Simulation summary

## sinoite (Si$_2$ON$_2$)
r2SCAN results
V/N: 11.9 A^3/atom
experimental value: volume 11.81 Å³/atom (diffraction)

## Li$_7$Ba$_2$Zn in No. 139
r2SCAN results
largest site-resolved magnetic moment: 0.05 μ_B
magnetization: 0.01 T
unsigned degree of spin polarisation at E$_F$: 5 %

## AgHg$_2$GaTe$_4$ in No. 31
HSE06+D3 results
V/N: 31.2 A^3/atom

## rhombohedral WS$_2$
r²SCAN+rVV10 results
static relative permittivity: 10.7